Li8PbO6 (R-3): theory against experiment

Volume: calculated: PET-OMat-S (machine-learned potential) 9.524 Å³/atom; DFT-LDA 9.051 Å³/atom; SevenNet-0+D3(BJ) (machine-learned potential) 9.022 Å³/atom; SevenNet-l3i5+D3(BJ) (machine-learned potential) 9.106 Å³/atom; r2SCAN meta-GGA 9.17 Å³/atom; MACE-MPA-0 (machine-learned potential) 9.593 Å³/atom; HSE06 hybrid DFT 9.09 Å³/atom; DFT (PBEsol) 9.224 Å³/atom; PET-MAD-S 1.6 (machine-learned potential) 9.175 Å³/atom; WC 9.434 Å³/atom; PET-OMAD-S (machine-learned potential) 9.237 Å³/atom; PET-OMat-S+D3(BJ) (machine-learned potential) 9.05 Å³/atom; PBE+U 9.832 Å³/atom; DFT (PBE) 9.53 Å³/atom | measured: 9.24 Å³/atom (diffraction)
Lattice constant c: calculated: DFT (PBE) 15.84 Å; DFT (PBEsol) 15.64 Å | measured: 15.63 Å (diffraction)
Lattice constant a: calculated: DFT (PBE) 5.591 Å; DFT (PBEsol) 5.535 Å | measured: 5.543 Å (diffraction)